cubic iron chromite [Fd-3m, cubic] by vdW-DF3-opt2 → spin magnetic moment of Fe 3.06 μB, spin magnetic moment of Cr 2.31 μB
schafarzikite (FeSb2O4) by BLYP → spin magnetic moment of Fe 3.37 μB; vs expt.: ordered moment = 3.8 μB (for Fe, roughly, at 4.2 K, by neutron diffraction, on a powder)